Q: What does LDA give for BaMn2Ge2 [I4/mmm]?
A: The near-Fermi-level density of states (DOS, window half-width ≈ 0.2 eV) is 0.623 states/eV per atom, the DOS spin polarization near EF is -51.14 %, the largest on-site spin moment is 1.994 μ_B, the magnetocrystalline anisotropy energy (positive for an easy axis) is 0.352 meV atom⁻¹, the magnetocrystalline anisotropy energy density (positive for an easy axis) is 2.890 MJ/m³ and the orbital moment of the most magnetic element is 0.052 μ_B.
Experimentally, it has an ordered moment of 3.6 μB (for Mn, 2 K, neutron diffraction).

Task: estimate the r2SCAN result for tetragonal Cu2BaGeS4 [I-42m, no. 121].
Answer: calculated band gap 1.1 eV
When Cu2BaGeS4 (trigonal) is measured, the band gap is 2.47 eV.

Task: estimate the PBEsol result for tetragonal zirconium tantalum germanide Zr5TaGe4 [P4/m, no. 83] ((001) in-plane biaxial strain of -2%).
Answer: volume per atom 18 A^3/atom

Q: What does DD-r²SCANH give for Cu2ZnSiS4 [Pmn21] (+0.75% uniaxial strain along [001])?
A: The strong-absorption onset (α = 10 μm⁻¹) is 4.051 eV, the optical reflectance for 589 nm light is 19.52 %, the refractive index n (λ = 589 nm) is 2.583, the extinction coefficient κ (λ = 589 nm) is 0.000, the refractive index n (λ = 193 nm) is 2.749 and the extinction coefficient κ (λ = 193 nm) is 1.165.

Task: estimate the LDA result for triclinic ordered HgSn0.5Ge0.5Sb1.5P0.5 [P1, no. 1] (in the unit cell of Hg2SnGeAs3P).
Answer: near-Fermi-level density of states (DOS, window half-width ≈ 0.2 eV) 0.021 states/eV per atom

Task: estimate the GFN1-xTB (tight binding) result for tetragonal lead germanide PbGe9 [I-4m2, no. 119] (under biaxial strain of +1% in the (100) plane, other dimensions fixed).
Answer: near-Fermi-level density of states (DOS, window half-width ≈ 0.2 eV) 0.080 states/eV per atom, strain-induced change in total energy 2.293 meV atom⁻¹ and mean in-plane stress (negative in compression) 1.397 GPa

Task: estimate the MACE-MPA-0 (machine-learned potential) result for monoclinic BiCeO2Te [P2_1/m, no. 11].
Answer: formation enthalpy -2.0 eV atom⁻¹

Task: estimate the r2SCAN result for Ti5C6 [Cmmm].
Answer: formation enthalpy -0.3 eV atom⁻¹

Task: estimate the SevenNet-0 (machine-learned potential) result for trigonal In2Pb7 intermetallic [P-31m, no. 162].
Answer: single-crystal elastic constant C44 3.04 GPa, Poisson's ratio (Voigt–Reuss–Hill average) 0.451, polycrystalline longitudinal elastic wave velocity vl 2.003 km s⁻¹, transverse elastic wave velocity in the polycrystal 0.600 km s⁻¹ and elastic Debye temperature θD 64.70 K

Task: estimate the GW (G₀W₀@r²SCAN) result for rhombohedral Ge2S3H2 [R-3, no. 148] ((0001) in-plane biaxial strain of +1.5%).
Answer: calculated band gap 4.6 eV

Q: What does r2SCAN give for tetragonal Zr2CoNiPb2 intermetallic [P-4m2, no. 115]?
A: The single-crystal elastic constant C13 is 66.95 GPa, the single-crystal elastic constant C33 is 215.9 GPa, the single-crystal elastic constant C44 is 53.29 GPa, the largest on-site spin moment is 1.217 μ_B, the Poisson's ratio (Voigt–Reuss–Hill average) is 0.279 and the polycrystalline longitudinal elastic wave velocity vl is 4.470 km s⁻¹.

Q: What does HSE06 give for VO2(R) (shear strain of +1.5% between the [001] and [100] directions) (remark: doubtful: the cells may be in different spin or electronic states, so their differences needn't come from the stated change)?
A: The largest on-site spin moment is 0.899 μ_B and the strain-induced change in total energy is -31.48 meV atom⁻¹.

Task: estimate the LDA result for tetragonal magnesium ruthenium cobalt carbide MgRuCo2C [P4/mmm, no. 123] (remark: doubtful; without LO-TO splitting).
Answer: maximum zone-center phonon frequency (no LO-TO splitting) 638 cm⁻¹

Task: estimate the Stillinger-Weber (force field) result for Hg3ZnS2Te2 [P3m1].
Answer: single-crystal elastic constant C44 18.50 GPa, Poisson's ratio (Voigt–Reuss–Hill average) 0.349, polycrystalline longitudinal elastic wave velocity vl 3.297 km s⁻¹, transverse elastic wave velocity in the polycrystal 1.587 km s⁻¹ and elastic Debye temperature θD 175.4 K

Q: What does r2SCAN give for tetragonal Y3Ru2Pb intermetallic [P4/mmm, no. 123] (remark: without LO-TO splitting)?
A: The maximum zone-center phonon frequency (no LO-TO splitting) is 209 cm⁻¹.

Task: estimate the HSE06+D3(BJ) result for monoclinic zirconium molybdenum oxide ZrMo2O8 [C2/m, no. 12] (uniaxial strain ∥ [001]: -0.8%).
Answer: calculated minimum direct band gap 4.453 eV